DFT results

orthorhombic Y₃SbAs₂ in #71 by r2SCAN+rVV10 -> band centre from the Fermi level (filled shells, As 4s) -10.44 eV, electrons per atom (filled shells, As 4p) 4.0, band centre from the Fermi level (filled shells, As 4p) -2.37 eV
CoPt3 in R-3m by r2SCAN meta-GGA -> volume 14.4 Å³/atom [measured: CoPt3 (Pm-3m): volume 14.06 Å³/atom (diffraction)]
tetragonal Cu₂La₂AsO₂Te in #99 by r2SCAN meta-GGA -> reflectance (450 nm) 29 %, reflectance (550 nm) 24 %, reflectance (633 nm) 20 %, reflectance (650 nm) 19 %
Na4MnNp3N8 in P-1 by r2SCAN meta-GGA -> electron effective mass 0.97 m_e
monoclinic OsPbNa₂O₆ in #12 by HSE06 hybrid DFT -> calculated band gap 0.47 eV
monoclinic Sc₂YCaS₄ in #10 by r2SCAN meta-GGA -> unscreened plasma energy of free electrons 4.78 eV, least unscreened plasma energy over polarisations 4.59 eV, lowest plasmon 2.54 eV, width of clear window above plasmon 0.00 eV, plasmonic quality −ε1/ε2 at 633 nm 1.8, sunlight absorbed by an opaque piece 36 %
tetragonal Ir₃NbHf₄ in #139 by r2SCAN meta-GGA -> states at the Fermi level 0.42 per eV per atom
rhombohedral YLa₃Tl₄S₈ in #166 by HSE06 hybrid DFT -> calculated band gap with spin-orbit coupling 2.34 eV
tetragonal Sn₃AuMg₄ in #123 by r2SCAN meta-GGA -> formation energy -0.21 eV/atom
triclinic C₈H₉Cl₂NO₄ in #2 by r2SCAN+rVV10 -> electron density of states mass 7.1 m_e, effective density of conduction states at 300 K 4.8e+20 per cm³, distance to the next conduction band 0.01 eV, hole mass 10 m_e, hole density of states mass 10 m_e, effective density of valence states at 300 K 8e+20 per cm³
tetragonal Pt₂GdGe₂ in #129 by r2SCAN meta-GGA -> largest spin moment within a sphere 7.10 μB
CeTeI in Pmmn by r2SCAN+rVV10 -> energy above hull 54 meV/atom, cohesive energy 4.42 eV/atom, density 5.19 g/cm³, formation energy with spin-orbit coupling -1.639 eV/atom
monoclinic La₄SiSb in #15 by r2SCAN meta-GGA -> volume 31.5 Å³/atom
trigonal AgTlTeBr₆ in #149 by r2SCAN+rVV10 -> electron effective mass 0.89 m_e
Cs2BaNp2O7 in I4/mmm by r2SCAN meta-GGA -> electron density of states mass 15 m_e, effective density of conduction states at 300 K 1.4e+21 per cm³, distance to the next conduction band of its spin 0.00 eV, hole density of states mass 29 m_e, effective density of valence states at 300 K 4e+21 per cm³, distance to the next valence band of its spin 0.00 eV
cubic MnWVTi in #216 by r2SCAN meta-GGA -> absorption of a small sphere in water (400 to 700 nm) 9.1 μm²/μm³, absorption of a small sphere in water (700 to 1350 nm) 4.5 μm²/μm³
tetragonal Al₄Mo₂Sc in #139 by r2SCAN meta-GGA -> bulk modulus 146 GPa
LiOsO4 in P2/c by r2SCAN meta-GGA -> interband ε2 (3 eV) 6.1, interband ε2 (5 eV) 3.0
SrIn2Sn in P21/m by r2SCAN meta-GGA -> reflectance (450 nm) 57 %, reflectance (550 nm) 58 %, reflectance (633 nm) 58 %, reflectance (650 nm) 58 %
monoclinic RuLi₄SiO₆ in #5 by r2SCAN meta-GGA -> electron density of states mass 5.8 m_e, effective density of conduction states at 300 K 3.5e+20 per cm³, distance to the next conduction band of its spin 0.10 eV, distance to the conduction bottom of the other spin 2.25 eV, hole mass 4.2 m_e, hole density of states mass 3.7 m_e
hexagonal BeNa₆O₄ in #186 by r2SCAN meta-GGA -> calculated band gap 2.71 eV
tetragonal PtIrGe₄ in #141 by r2SCAN meta-GGA -> states at Fermi level with spin-orbit coupling 0.21 per eV per atom
V3Al in Fm-3m by r2SCAN meta-GGA -> elastic constant (C11) 220 GPa, elastic constant (C12) 112 GPa, elastic constant (C44) 104 GPa
Y2Mg3Cu in P63/mmc by r2SCAN meta-GGA -> wavelength (dip in reflectance) 520 nm, reflectance (dip in reflectance) 44 %